First-principles data

HSE06 hybrid DFT run on scandium disilicide (Fm-3m) (remark: doubtful: it includes the strain energy of another functional's geometry) finished: ΔE relative to Cmcm = 696.5 meV atom⁻¹
HISS+SOC run on ditungsten boride (I4/mcm), external pressure of 3 GPa finished: computed band-gap energy = 0.0 eV; vs observed: W2B (I4/mcm) at ambient pressure: band gap 0 eV (a metal, no gap)
r2SCAN meta-GGA run on WRhPd6 (P4/mmm) finished: electronic DOS in a window of about ±0.4 eV centered on the Fermi energy = 1.011 states/eV per atom, Hill-averaged shear modulus GH = 90.35 GPa, polycrystalline Young's modulus (Hill) = 238.7 GPa, stiffness matrix element C11 = 352.0 GPa, stiffness matrix element C12 = 121.0 GPa, stiffness matrix element C13 = 185.7 GPa
r2SCAN meta-GGA run on ordered Ag2Te0.5Se2.5 (I4/m) finished: computed band-gap energy = 0.0 eV
GGA-PBEsol run on Y3TaO7 (Cmcm), -1% biaxial strain in the (010) plane finished: computed band-gap energy = 3.4 eV
PBEsol+D3 run on In2Ga2Bi2AsSb (C2) (remark: doubtful: it includes the strain energy of another functional's geometry) finished: heat of formation = 0.0 eV atom⁻¹
HISS run on ScNi4Zn (F-43m) finished: electronic DOS in a window of about ±0.2 eV centered on the Fermi energy = 0.366 states/eV per atom
r2SCAN meta-GGA run on ZrHf4Co (P4/mmm) finished: heat of formation = 0.0 eV atom⁻¹
rev-vdW-DF2 run on PSb2Te4 (R-3m) finished: heat of formation = 0.0 eV atom⁻¹
OFR2 run on RuAl5 (P4/mmm) (remark: doubtful) finished: electronic DOS in a window of about ±0.2 eV centered on the Fermi energy = 0.295 states/eV per atom
PET-OMat-S (machine-learned potential) run on CoCuAl5 (R3m) finished: stiffness matrix element C44 = 51.95 GPa, Voigt-Reuss-Hill Poisson ratio ν_VRH = 0.298, isotropic aggregate VP = 6.316 km/s, isotropic aggregate VS = 3.386 km/s, elastic-constant Debye temperature TD = 462.1 K
HISS+SOC run on CuIr7 (Fm-3m), -1% (001) biaxial strain finished: electronic DOS in a window of about ±0.2 eV centered on the Fermi energy = 0.634 states/eV per atom
GGA-PBEsol run on HfZrTi2O8 (Cm), -2.4% (001) biaxial strain finished: me* = 1.05 m₀
GFN1-xTB (tight binding) run on Pb4SSe2Te (Cmme) finished: Hill-averaged shear modulus GH = 44.88 GPa, polycrystalline Young's modulus (Hill) = 117.0 GPa, highest phonon frequency at q = 0 for the cell used in the calculation = 238.4 cm^-1, relative energy vs. I-4m2 ordering = -13.32 meV atom⁻¹, Voigt-Reuss-Hill Poisson ratio ν_VRH = 0.303, isotropic aggregate VP = 4.204 km/s
MS-PBEl run on HgZn4S3Se2 (Imm2) (remark: doubtful: it includes the strain energy of another functional's geometry) finished: heat of formation = -0.6 eV atom⁻¹
r2SCAN+rVV10 run on Ta3C (Cmcm) finished: electronic DOS in a window of about ±0.2 eV centered on the Fermi energy = 0.425 states/eV per atom
AM05 run on YNi3Si2 (P6/mmm), in the YRh3Si2 lattice finished: total magnetic moment per atom = 0.0 Bohr magnetons per atom
r2SCAN+rVV10 run on SnS2 (R-3m) finished: computed direct gap Eg,dir = 2.025 eV; vs observed: SnS2 (P-3m1): smallest direct gap 2.88 eV (optical measurement)
DFT-LDA run on Heusler LuNi2Sn (Fm-3m) finished: electronic DOS in a window of about ±0.2 eV centered on the Fermi energy = 0.629 states/eV per atom, mean carrier speed at the Fermi energy = 3.987 10⁵ m/s, Hill-averaged shear modulus GH = 51.11 GPa, polycrystalline Young's modulus (Hill) = 137.5 GPa, stiffness matrix element C11 = 203.9 GPa, stiffness matrix element C12 = 120.1 GPa
HSE06 hybrid DFT run on CaPd6Bi (Cmmm), P4/mmm order finished: computed band-gap energy = 0.0 eV
B1WC run on Cs2HfF6 (Fm-3m) finished: computed direct gap Eg,dir = 9.285 eV
CHGNet 0.3.0 (machine-learned potential) run on Nb3Zr2W3 (Immm) finished: mean atomic volume = 18 Å^3/atom
PET-OMAD-S (machine-learned potential) run on Mg4Au3In (R-3m) (remark: without LO-TO splitting) finished: top zone-centre optical mode = 246 cm^-1
r2SCAN meta-GGA run on AuAlSe2 (I-42d) finished: me* = 0.09 m₀
DFT-LDA run on alpha-B (R-3m), -1.6% uniaxial strain along [11-20] finished: computed band-gap energy = 1.3 eV; vs observed: unstrained B (β, R-3m): band gap 1.5 eV (300 K)
r2SCAN+SOC run on Cd3Sn2Se2Te3 (C2/m), +1.5% (001) biaxial strain finished: electronic DOS in a window of about ±0.2 eV centered on the Fermi energy = 0.072 states/eV per atom
N12 run on Mn3Pt4Ni4 (Immm) (remark: not the ground state) finished: total magnetic moment per atom = 1.0 Bohr magnetons per atom
PET-OMat-S+D3(BJ) (machine-learned potential) run on HgGa2SSe3 (P1) finished: Hill-averaged shear modulus GH = 20.87 GPa, polycrystalline Young's modulus (Hill) = 53.02 GPa, Voigt-Reuss-Hill Poisson ratio ν_VRH = 0.270, isotropic aggregate VP = 3.375 km/s, isotropic aggregate VS = 1.894 km/s, elastic-constant Debye temperature TD = 215.1 K
GGA-PBEsol run on Co4Al2Si3Ge (Cm), external pressure of 5 GPa finished: mean atomic volume = 12 Å^3/atom
HSE06+BSE run on strontium hafnate (Cmcm), +2% uniaxial deformation along [100] finished: index of refraction at 589 nm (excitons included) = 1.799
r2SCAN+rVV10 run on tantalum phosphide (I41md), +2% uniaxial deformation along [001] finished: mean atomic volume = 16 Å^3/atom
MACE-MPA-0 (machine-learned potential) run on Y3NiIn5 (P-62m) finished: K0 = 63 GPa